1. Co3CuSb12 (R-3): DFT-HSE06 computed band gap 0.00 eV
2. Y4MnFe2GaO12 (P21/c): DFT-HSE06 computed band gap 2.68 eV
3. Zr3Mo4Se14 (P312): DFT-HSE06 computed band gap 0.73 eV
4. CaAuOF (R3m): DFT-HSE06 computed band gap 3.45 eV
5. RuSi (P6_3/mmc): DFT-HSE06 computed band gap 0.00 eV [measured: RuSi (P213): band gap = 0.26 eV (electrical transport)]
6. Cs2TiS3 (Cmcm): DFT-HSE06 computed band gap 2.19 eV
7. Zn4CoMnGe3Te9 (Cm): DFT-HSE06 computed band gap 1.74 eV
8. MnInO2(BO3) (P4bm): r²SCAN+U computed band gap 0.00 eV
9. Ge3MoO9 (P1): DFT-r2SCAN computed band gap 3.32 eV
10. AlWN3 (R-3): DFT-HSE06 computed band gap 2.55 eV
11. Fe7Mo3O18 (Cmmm): r²SCAN+U computed band gap 0.17 eV
12. Fe(OH)3·H2O (R3): r²SCAN+U+rVV10 computed band gap 2.48 eV
13. Nb3Mn3BeSi2 (P-62m): DFT-r2SCAN computed band gap 0.00 eV
14. NbVS4 (Pmma): DFT-HSE06 computed band gap 0.95 eV
15. Ag3VO4 (Pnma): DD-r²SCANH with spin-orbit coupling computed band gap 2.77 eV
16. PdTe2O5 (C2/c): HSE06+D3 computed band gap 2.66 eV